DFT results

| crystal | symmetry | experimental value | functional | remark | enthalpy of formation [eV atom⁻¹] |
|---|---|---|---|---|---|
| U-Rh-Ga compound URhGa | P-62m, #189 | - | r²SCAN | doubtful | -0.69 |
| barium lanthanum selenide BaLa5Se8 | I-4, #82 | - | LDA | doubtful: it includes the strain energy of another functional's geometry | -2.05 |
| calcium niobium boride CaNbB4 | P6/mmm, #191 | - | HSE06 | - | -0.56 |
| nickel copper oxide NiCu3O6 | Cmmm, #65 | - | r²SCAN | - | -0.64 |
| MgCdZn4S2Se4 | P1, #1 | - | PBEsol | - | -0.78 |
| Ba-Fe compound Ba4Fe | Pm-3m, #221 | - | MACE-MPA-0 (machine-learned potential) | - | 0.36 |
| ordered In0.25Al0.75As0.25Sb0.75 | Pmm2, #25 | - | PBEsol | - | -0.14 |
| ordered Cs0.5Rb1.5PF5 | Pmm2, #25 | - | r2SCAN+D4 | - | -2.70 |
| copper tin silicide Cu5SnSi | P4/mmm, #123 | - | PBEsol+D3 | doubtful: it includes the strain energy of another functional's geometry | -0.01 |
| C2H6Se6 | P2_1/c, #14 | - | rVV10 | - | 0.26 |
| lutetium titanium carbide LuTi3C3 | Cc, #9 | - | PBEsol | - | -0.58 |
| strontium indium carbide Sr4In2C | I4_1/amd, #141 | - | BLYP | doubtful: it includes the strain energy of another functional's geometry | -0.25 |
| ordered Ge0.75Sn0.25Se0.25Te0.75 | R3m, #160 | - | optB88-vdW | doubtful: it includes the strain energy of another functional's geometry | -0.22 |
| Y-Mn-In compound YMnIn | C2/m, #12 | - | PBEsol | - | -0.17 |
| Ag2ZnAsSeS3 | Cc, #9 | - | r²SCAN | - | -0.25 |
| iridium germanide IrGe | P6_3/mmc, #194 | IrGe (Pnma): formation enthalpy = -66.2 kJ/mol, or -0.343 eV per atom (by direct synthesis calorimetry) | SCAN | doubtful: it includes the strain energy of another functional's geometry | -0.37 |
| lithium tin hydride LiSnH | P2_1/m, #11 | - | r²SCAN | - | -0.14 |
| ReTiSe4 | Cmmm | - | RPA@r2SCAN | - | -0.46 |
| Co-Al-Sn compound Co5Al4Sn | P4/mmm, #123 | - | LDA | - | -0.50 |
| calcium silver tin selenide CaAg2SnSe4 | I-42m, #121 | - | PET-OMAD-S (machine-learned potential) | - | -0.59 |
| KInBiH | P3m1 | - | RPA@r2SCAN | - | -0.26 |
| FeTl2 | I41/amd | - | PET-OMat-S (machine-learned potential) | - | 0.54 |
| Ca-Co compound CaCo5 | P6/mmm, #191 | - | RPA@PBEsol | doubtful: it includes the strain energy of another functional's geometry | 0.07 |
| Fe3Pt8 | C2/m | - | HSE06 | - | -0.42 |
| ordered Zr0.75Ti0.25S2 | P-43m, #215 | - | PBEsol | - | -1.33 |
| NbMoAl6 | P4/mmm | - | HSE06 | - | -0.41 |
| YAlCl6 | C2 | - | r2SCAN+rVV10 | doubtful: it includes the strain energy of another functional's geometry | -2.23 |
| potassium ruthenium bismuth oxide KRuBi2O6 | R3, #146 | - | AM05 | doubtful: it includes the strain energy of another functional's geometry | -1.16 |
| Ba-Cu-Zn compound BaCuZn2 | R-3m, #166 | - | rSCAN | - | -0.16 |
| indium gallium antimonide In2GaSb3 | C2/m, #12 | - | PBEsol | - | 0.00 |
| Pd-Co-Sn compound Pd4Co3Sn2 | C2/m, #12 | - | PET-OMat-S (machine-learned potential) | - | -0.15 |
| C26H10N4Se4 | P-1, #2 | - | vdW-DF2 | doubtful: it includes the strain energy of another functional's geometry | 0.06 |